Calculated properties

crystal & space group & case & theory & remark & result & experiment \\
\hline
HgZn2SSe2 & P3m1, No. 156 & - & DFT-r2SCAN & without LO-TO splitting & top zone-centre optical mode 307 1/cm & - \\
SiAs (silicon arsenide) & I4mm, No. 107 & - & DFT (LDA) & - & volume per atom 17.9 Å³ per atom & - \\
RbHS (rubidium hydrosulfide) & R3m, No. 160 & pressure: 3 GPa & PET-OMat-S (machine-learned potential) & - & volume per atom 22.7 Å³ per atom & - \\
Rh3Sn & Pm-3m & - & SevenNet-0 (machine-learned potential) & - & polycrystalline shear modulus in the Voigt-Reuss-Hill approximation 50.88 GPa; Hill-averaged Young's modulus 140.6 GPa; C11 238.4 GPa; C12 178.3 GPa; C44 72.41 GPa; VRH Poisson's ratio 0.382 & - \\
ordered In0.25Al0.75P0.5As0.5 & P-4m2, No. 115 & ε_[110] = +1%, uniaxial & PET-OMAD-S (machine-learned potential) & - & ΔE vs. the undeformed cell 0.466 meV/atom; uniaxial stress (+ tensile, − compressive) 0.654 GPa & - \\
BiSbAs2 & R3m & -0.5% uniaxial strain along [1-100] & optPBE-vdW & - & volume per atom 30.0 Å³ per atom & - \\
Rb5NaH6 & P-62m, No. 189 & - & DFT-PBEsol & - & bulk modulus 13 GPa & - \\
BaAu2BP & I4mm, No. 107 & - & vdW-DF & doubtful: it relaxed to a cell whose proportions differ from the given one's by over 8% & ΔE_f -0.39 eV atom⁻¹ & - \\
chalcopyrite CuInS2 & I-42d & at 3 GPa & DFT-r2SCAN & - & volume per atom 20.5 Å³ per atom & CuInS2 (I-42d) at ambient pressure: volume = 21.20 Å³/atom (diffraction) \\
ordered Ir2Ge0.5Si0.5 & P4mm, No. 99 & - & PET-OMat-S (machine-learned potential) & - & frequency of the lowest Γ-point optical mode (negative values denote imaginary frequencies) -29.62 1/cm & - \\
Ba3BSbO3 & P63/mmc, No. 194 & - & DFT-PBEsol & - & polycrystalline shear modulus in the Voigt-Reuss-Hill approximation 28.09 GPa; Hill-averaged Young's modulus 70.68 GPa; C11 102.7 GPa; C12 37.83 GPa; C13 26.73 GPa & - \\
CaZn2GaAl & I-4m2, No. 119 & - & DFT-r2SCAN & - & c-axis resistivity scaling figure of merit (ρ_0λ) 12.96 10⁻¹⁶ Ω m² & - \\
PdNi2Al & P4/mmm, No. 123 & ε_[001] = -0.5%, uniaxial & DFT (LDA) & - & DOS near E_F (about ±0.2 eV) 1.052 states/eV per atom; mean carrier speed at the Fermi energy 2.392 10⁵ m/s; spin polarization near E_F -21.15 %; largest atomic spin magnetic moment 0.212 μB & - \\
CuSbTe & C2/c, No. 15 & keeping the AuSbTe lattice & DFT-HSE06 & - & computed VBM–CBM gap 0.54 eV & - \\
ordered PtIn0.5Ga0.5 & P4/mmm, No. 123 & - & MACE-MPA-0 (machine-learned potential) & - & volume per atom 16.6 Å³ per atom & - \\
BP (boron phosphide) & R-3m, No. 166 & - & PET-OMat-S (machine-learned potential) & - & energy relative to zinc blende 90.01 meV/atom & - \\